| crystal | symmetry | case | theory | remark | result | observed |
|---|---|---|---|---|---|---|
| TiMgTb2O6 | P21/c, monoclinic | - | DFT (r2SCAN) | - | r2SCAN-BTE κ_l ∥ a at 300 K 5.60 W m-1 K-1; component of the lattice thermal conductivity tensor along b at 300 K (DFT-r2SCAN, BTE) 5.01 W m-1 K-1; phonon thermal conductivity along the c axis at 300 K from r2SCAN Boltzmann transport calculations 5.50 W m-1 K-1; mean free path above which phonons carry half of the heat at 300 K (Boltzmann transport, r²SCAN) 67.1 nm; isotopically pure average lattice thermal conductivity at 300 K (r2SCAN, BTE) 5.33 W m-1 K-1; four-phonon contribution to the total scattering rate of heat-carrying phonons at 300 K (BTE, r2SCAN) 8.5 % | - |
| cesium sodium bismuth chloride (Cs2NaBiCl6) | Fm-3m, cubic | - | r2SCAN+rVV10, averaged at 300 K | - | direction-averaged hole mass 2.81 m_e | - |
| Sn3WO6 | P-1 | no spin | DFT (r2SCAN) | - | formation energy from the elements -1.65 eV atom⁻¹ | - |
| Al4HgAs4S | R3m, rhombohedral | - | DFT (r2SCAN) | - | mass density 4.55 g cm⁻³; energy relative to competing phases 44 meV/atom; cohesive energy (E_coh) 3.51 eV atom⁻¹ | - |
| Hf3Te2 | I4/mmm, tetragonal | - | linear response in PBEsol, with spin-orbit coupling | - | e-ph coupling parameter in the presence of spin-orbit interaction 0.39 | - |
| Li2Pt | P6/mmm | (30-31) surface | DFT (r2SCAN) | - | WF 2.93 eV | - |
| cubic La2O3 | Ia-3 | - | fully quasi-harmonic phonons in HSE06 (with r2SCAN's k-mesh correction) | - | full-QHA orientation-averaged linear expansion coefficient α_L at 300 K with the HSE06 hybrid functional 8.2 ppm/°C | La2O3 (hexagonal, P-3m1): linear thermal expansion coefficient 11.9 10⁻⁶/K |
| Sc2AsSe | P63/mmc, hexagonal | - | G0W0 from r2SCAN | - | τ_e at 2 eV (G₀W₀) 2.8 fs; G0W0 electron inelastic scattering length at 2 eV 0.7 nm; G0W0 electron inelastic scattering length at 5 eV 0.6 nm; G0W0 hole lifetime at 2 eV 12.1 fs; hole IMFP at 2 eV (G0W0) 4.6 nm | - |
| HoHBr2 | P63/mmc, hexagonal | - | HSE06+D3 | 4f moments left out | magnetic moment per atom 0.00 μB/atom | - |
| Mg4Mo2O9 | C2/c | - | DFT (r2SCAN) | - | average screening contribution to the O 1s shift 1.16 eV | - |
| olivine-type lithium cobalt arsenate | - | - | r2SCAN+U | - | phonon mean free path at 50% cumulative lattice thermal conductivity at 300 K (BTE, r2SCAN+U) 13.4 nm; 4-phonon to total scattering rate ratio τ_4ph⁻¹/τ_tot⁻¹ for heat-carrying modes (phonon BTE, r2SCAN+U, 300 K) 14.2 % | - |
| ZnAl2GeN4 | I-42m | - | G0W0 from r2SCAN, with spin-orbit coupling where it matters, at 300 K | - | DOS mass of electrons m_de from G0W0 quasiparticle bands 0.28 m_e | - |
| RuY6O12 | R-3, rhombohedral | - | DFT (r2SCAN) | - | calculated smallest direct band-gap energy E_g,dir 0.13 eV | - |
| calcite-type vanadium borate | - | - | DFT (r2SCAN) | without scattering by spins | r2SCAN-BTE κ_l ∥ a at 300 K 31.22 W m-1 K-1; component of the lattice thermal conductivity tensor along b at 300 K (DFT-r2SCAN, BTE) 31.22 W m-1 K-1; phonon thermal conductivity along the c axis at 300 K from r2SCAN Boltzmann transport calculations 30.21 W m-1 K-1; isotopically pure average lattice thermal conductivity at 300 K (r2SCAN, BTE) 31.13 W m-1 K-1; lattice contribution to the thermal conductivity at 300 K, maximized over direction (Boltzmann equation, r2SCAN functional) 31.22 W m-1 K-1 | - |
| Lu2Ba3O6(100) surface | I4/mmm, tetragonal | - | DFT (r2SCAN) | - | surface formation energy 0.82 J/m^2 | - |
| CaAs | P-62m, hexagonal | - | DFT (r2SCAN) | - | As EFG V_zz 34.76 10²¹ V/m²; EFG asymmetry parameter η at As 0.00; ⁷⁵As NQR frequency 130.7 MHz; ⁷⁵As quadrupole coupling constant 261.4 MHz | - |
| Ga3Nb5(112) surface | I4/mcm, tetragonal | - | DFT (PBEsol) | - | WF 3.88 eV | - |
| perovskite gadolinium scandate | - | - | hybrid HSE06, at 300 K with vibrations | - | V(300 K) from first-order QHA with HSE06 12.63 Å3/atom | volume 12.47 Å³/atom (diffraction) |
| rock-salt lead(II) selenide | Fm-3m, cubic | carriers: electrons | HSE06 with spin-orbit coupling where it matters, over all directions | - | average electron effective mass 0.07 m_e | electron mass 0.3 m_e (density-of-states) |
| SbB3O6 | C2 | - | r2SCANh | - | formation energy from the elements -2.30 eV atom⁻¹ | - |
| InAl3Te4 | P63mc | - | HSEsol | - | calculated bandgap 1.38 eV | - |
| X2-scandium oxyorthosilicate | - | - | PBE0 | - | volume per atom 11.7 Å3/atom | - |
| Ti2Mn | Fd-3m | - | DFT (r2SCAN) | - | largest atomic magnetic moment 2.45 μB; net magnetization 0.12 T; spin polarization ratio at the Fermi energy (absolute value) 46 %; FM stabilisation energy against the most favourable competing order 43 meV per magnetic atom | - |
| Sc3NiSi3 | C2/m | (20-1) surface, no spin | DFT (r2SCAN) | - | WF 3.02 eV | - |
| Be2Ni3Si | P-3m1, trigonal | - | r2SCAN+rVV10 | - | incompressibility 212 GPa | - |
| AgMgInSe3 | Cm | - | r2SCAN+rVV10 | - | magnetic moment per atom 0.00 μB/atom | - |
| Ca2MgWO6 | P21/c | - | hybrid DFT (HSE06) | - | formation energy from the elements -2.80 eV atom⁻¹ | - |
| NiAs-type scandium monotelluride | - | wavelength: 555, thickness: 200 | PBEsol, from the optical spectrum | - | plasma frequency ω_p of the free electrons 3.23 eV | - |
| Be2MgN2 | P-3m1, trigonal | - | hybrid DFT (HSE06) | - | calculated smallest direct band-gap energy E_g,dir 6.56 eV | - |
| 3R-ScAgO2 | - | - | DFT (r2SCAN) | - | mass density 5.57 g cm⁻³; energy relative to competing phases -32 meV/atom; cohesive energy (E_coh) 5.64 eV atom⁻¹ | - |
| Ga3Sc9O2 | P-3m1, trigonal | - | DFT (r2SCAN) | - | incompressibility 94 GPa | - |
| Ta6O | C2/m, monoclinic | - | DFT (r2SCAN) | - | volume per atom 16.3 Å3/atom | - |